Computed values

compound, symmetry, system, expt., functional, remark, result
GaB3As3Sb, Pmm2, -, -, PBEsol, doubtful: the gap is so narrow that the bands may be inverted, m_h* (harmonic average over directions) 0.199 m_e
Y3GaO6, Cmc21, "+1% uniaxial strain along [001], other dimensions held", -, PBEsol, -, mean nearest-neighbour (NN) spacing 2.036 Å; min. Ga–1NN distance 1.846 Å; maximum distance from Ga to its first-shell neighbors 1.879 Å
CuInSe2, -, "2D sheet, on the lattice of CuInTe2", -, PBEsol, -, calculated energy band gap 0.57 eV
B2 NiZn, -, -, volume = 12.30 Å³/atom (diffraction), LDA, -, average volume per atom 11.1 A^3/atom
CdMnSe2, Cm, +1.5% uniaxial strain along [001], -, PBEsol, -, highest spin magnetic moment among all atomic sites 4.144 μB; strain-induced change in total energy 0.719 meV per atom; uniaxial normal stress (compression negative) 0.622 GPa
MoNi2Sn, Fm-3m, +0.5% biaxial strain in the (001) plane, -, PBE, -, N(E) within ~0.2 eV of E_F 1.003 states/eV per atom; mean carrier speed at the Fermi energy 2.327 10⁵ m/s; near-E_F spin polarization 36.93 %; highest spin magnetic moment among all atomic sites 0.844 μB
CoSi, Fm-3m, -, -, r2SCAN, -, N(E) within ~0.2 eV of E_F 0.661 states/eV per atom; mean carrier speed at the Fermi energy 4.850 10⁵ m/s
Sn2GeSi, Cm, +1.6% uniaxial strain along [100], -, GFN1-xTB (tight binding), -, strain-induced change in total energy 1.560 meV per atom; uniaxial normal stress (compression negative) 1.116 GPa
LiLaBi2, P4/nmm, "+1.5% uniaxial strain along [110], other dimensions held", -, PW91, doubtful, N(E) within ~0.2 eV of E_F 0.288 states/eV per atom
NaV4BiO8, R3m, -, -, SevenNet-0 (machine-learned potential), doubtful: it relaxed to a cell whose proportions differ from the given one's by over 8%, shear modulus (VRH average) 19.98 GPa; Young's modulus (Voigt–Reuss–Hill average) 57.05 GPa; elastic constant C11 168.1 GPa; elastic constant C12 115.4 GPa; elastic constant C13 111.1 GPa; elastic constant C33 166.6 GPa
Al8P7As, Cm, on the lattice of Ga8P7As, -, PBE+D3, -, calculated smallest direct gap 0.665 eV
In4GaP5, R3m, -, -, PET-MAD-S 1.6 (machine-learned potential), -, formation energy from the elements -0.38 eV/atom
VWN2, P4/mmm, -, -, SevenNet-l3i5 (machine-learned potential), -, elastic constant C11 439.0 GPa; elastic constant C12 483.2 GPa; elastic constant C13 316.2 GPa; elastic constant C33 583.3 GPa; elastic constant C44 -19.06 GPa
Mn2STe, P-6m2, -, -, PBE+D2, doubtful, N(E) within ~0.2 eV of E_F 0.133 states/eV per atom
CoPt3Al6, P3m1, +1.6% biaxial strain in the (0001) plane, -, LAK, -, N(E) within ~0.2 eV of E_F 0.329 states/eV per atom
GeSiO4, I-4m2, -, -, PBEsol, doubtful, calculated energy band gap 3.29 eV